First-principles data

Task: estimate the DFT-r2SCAN result for YAcGeO5 (C2/c).
Answer: volume 15.3 Å^3/atom

Q: What does r2SCAN+rVV10 give for Ba6RhF (C2/m)?
A: The volume is 45.3 Å^3/atom.

Q: What does r2SCAN+rVV10 give for K2Sc2NpS6 (C2/m)?
A: The volume is 25.6 Å^3/atom.

Task: estimate the DFT-r2SCAN result for RaBi6O4(PO4)4 (P-1).
Answer: volume 14.2 Å^3/atom

Q: What does r2SCAN+rVV10 give for C10H8Dy2N4O14S (C2/c)?
A: The volume is 10.8 Å^3/atom.

Task: estimate the DFT-r2SCAN result for ScNiGa4 (Cmcm).
Answer: volume 15.8 Å^3/atom

Q: What does DFT-r2SCAN give for Ti6Pd5Pt (Cmmm)?
A: The volume is 15.4 Å^3/atom.

Q: What does r2SCAN+U give for CoSbAsO6 (P-31c)?
A: The volume is 10.8 Å^3/atom.

Task: estimate the DFT-r2SCAN result for Sc4IrAg3 (P4/mmm).
Answer: volume 19.0 Å^3/atom

Task: estimate the r2SCAN+U result for LiMoP2O7 (P21).
Answer: volume 12.6 Å^3/atom
Measurements on LiMoP2O7 (P21) find a volume of 12.40 Å³/atom (diffraction).

Task: estimate the DFT-r2SCAN result for PtGe (P63/mmc).
Answer: volume 17.1 Å^3/atom
In experiments on PtGe (Pnma), the volume is 16.08 Å³/atom (diffraction).

Q: What does r2SCAN+rVV10 give for Cs2BaCd2S4 (C2/m)?
A: The volume is 31.5 Å^3/atom.

Q: What does DFT-r2SCAN give for La2ZnZrO6 (R-3)?
A: The volume is 13.3 Å^3/atom.

Q: What does r2SCAN+rVV10 give for NdBr2F (R3m)?
A: The volume is 25.6 Å^3/atom.

Task: estimate the DFT-r2SCAN result for TlCoNbS3 (P21/m).
Answer: volume 20.8 Å^3/atom

Q: What does r2SCAN+rVV10 give for Ca2Lu2CSb2 (I4/mmm)?
A: The volume is 25.0 Å^3/atom.